* Pb3Ge2S3Se2 in R3m: PET-MAD-S 1.6 (machine-learned potential) (remark: without LO-TO splitting) highest phonon wavenumber at q = 0 (without LO–TO splitting) 253 cm⁻¹
* ordered Hf0.5Zr0.5S1.5Te0.5 in P3m1, +1.5% (0001) biaxial strain: OFR2 mean density of states in a window of roughly ±0.2 eV centred on EF 0.193 states/eV per atom
* NbP in Pnma: PBEsol volumetric mass density 6.481 g cm⁻³, nearest-neighbor distance averaged over all atoms 2.482 Å, lattice parameter a 5.966 Å, lattice constant b 3.299 Å, c-axis length 6.451 Å, average distance from the Nb site to its 6 nearest neighbors 2.563 Å; vs expt.: NbP (β, I41md): density = 6.54 g/cm³ (X-ray)
* MnSiO3 in R-3: r²SCAN (remark: doubtful) electron effective mass 5.15 m_e
* InGaO3 in Cmc2_1, -0.75% uniaxial deformation along [100]: rVV10 (remark: without LO-TO splitting) highest phonon wavenumber at q = 0 (without LO–TO splitting) 671 cm⁻¹
* LaMn2Si2 in I4/mmm: PET-OMat-S (machine-learned potential) (remark: without LO-TO splitting) highest phonon wavenumber at q = 0 (without LO–TO splitting) 363 cm⁻¹
* ScTi5 in P-62m: PBEsol (remark: without LO-TO splitting) highest phonon wavenumber at q = 0 (without LO–TO splitting) 276 cm⁻¹
* InGa7Se6S2 in P3m1: rVV10 incompressibility 31 GPa
* Zr2VC2N in P-3m1: AM05 (remark: doubtful: it includes the strain energy of another functional's geometry) E_form -1.1 eV per atom
* YZn3As3 in P6_3/mmc: SevenNet-0 (machine-learned potential) arithmetic mean of the Voigt and Reuss shear moduli 24.08 GPa, VRH-averaged elastic modulus E 63.91 GPa, elastic constant C11 104.9 GPa, elastic constant C12 54.14 GPa, elastic constant C13 36.53 GPa, elastic constant C33 94.18 GPa
* La2CCl in R-3m: LDA (VWN) calculated energy band gap 0.0 eV
* Ga2Al2N3As in P3m1, (0001) in-plane biaxial strain of +3%, no out-of-plane cell relaxation: PET-MAD-S 1.6 (machine-learned potential) lowest ω_opt(Γ) (< 0 if imaginary) 84.02 cm⁻¹
* Hf2TiRu3Fe3Sn3 in Imm2, cell parameters taken from Hf2TiRu3Fe3Ge3: r²SCAN calculated energy band gap 0.2 eV
* NaBiW2O8 in I-4: HSE06 E_form -2.0 eV per atom
* BeCd3Te4 in Cm: r²SCAN ε∞ (isotropic average) 7.436, static refractive index n(0) averaged over directions 2.727
* LaNi2P2 in I4/mmm, at 2.5 GPa: r²SCAN electrical resistivity at 300 K 27 micro-ohm cm; vs expt.: LaNi2P2 (I4/mmm) at ambient pressure: resistivity = 152 μΩ cm (polycrystal, 300 K, four-probe ac)
* AlB4N4P in R3m, under +3.6% shear between [11-20] and [1-100]: r²SCAN nearest-neighbor distance averaged over all atoms 1.617 Å, min. Al–1NN distance 1.775 Å, longest Al bond length in the first coordination shell 1.888 Å
* ordered CdSnP1.5Sb0.5 in C2: vdW-DF-cx (remark: doubtful: the gap is so narrow that the bands may be crossed or inverted) calculated Eg (direct) 0.034 eV
* TaMn3Ge2C2 in P3m1: SevenNet-l3i5 (machine-learned potential) elastic constant C44 63.87 GPa, Voigt-Reuss-Hill Poisson ratio ν_VRH 0.364, polycrystalline longitudinal elastic wave velocity vl 5.252 km s⁻¹, transverse acoustic velocity vT in polycrystalline form 2.426 km s⁻¹, ΘD (elastic) 355.9 K
* ordered KLiTe0.75Se0.25 in Pm: CAM-B3LYP calculated energy band gap 5.9 eV
* MgPtPd2 in P4/mmm, -1% (001) biaxial strain: PBEsol atomic volume 15 Å³/atom
* B2 cobalt monosilicide, -2.25% (001) biaxial strain: r²SCAN volumetric mass density 6.954 g cm⁻³, nearest-neighbor distance averaged over all atoms 2.382 Å, min. Co–1NN distance 2.382 Å, longest Co bond length in the first coordination shell 2.382 Å, lattice strain perpendicular to the (001) planes 3.104 %; vs expt.: unstrained CoSi (P213): density = 6.56 g/cm³ (300 K)
* ordered SrMnSn0.5Ge0.5 in Imma: PBEsol (remark: not the ground state) volumetric mass density 5.370 g cm⁻³, nearest-neighbor distance averaged over all atoms 2.811 Å, lattice parameter a 6.304 Å, lattice constant b 6.417 Å, c-axis length 14.57 Å, mean nearest-neighbour (NN) distance of tin for a coordination number of 4 2.734 Å
* Rb5AgO2Te in P4/mmm: PBEsol elastic constant C44 6.41 GPa, Voigt-Reuss-Hill Poisson ratio ν_VRH 0.308, polycrystalline longitudinal elastic wave velocity vl 2.982 km s⁻¹, transverse acoustic velocity vT in polycrystalline form 1.571 km s⁻¹, ΘD (elastic) 162.8 K
* CaAg2SiSe4 in I-42m: r²SCAN atomic volume 24 Å³/atom
* RbCsS in P4/nmm: SevenNet-0+D3(BJ) (machine-learned potential) lowest ω_opt(Γ) (< 0 if imaginary) 25.26 cm⁻¹
* In6BiSb2Te2Se in C2/m: HSE06 mean density of states in a window of roughly ±0.4 eV centred on EF 0.304 states/eV per atom
* Nb4Cr in R-3m: MACE-MPA-0 (machine-learned potential) E_form 0.0 eV per atom
* VW3CN3 in Amm2: MACE-MPA-0 (machine-learned potential) incompressibility 394 GPa
* SrLaNi4 in F-43m: HSE06 mean density of states in a window of roughly ±0.2 eV centred on EF 0.577 states/eV per atom
* InGa5Bi6 in P3m1: PET-OMAD-S (machine-learned potential) (remark: without LO-TO splitting) highest phonon wavenumber at q = 0 (without LO–TO splitting) 173 cm⁻¹
* NbTi2Mo3 in Amm2: HSE06 atomic volume 16 Å³/atom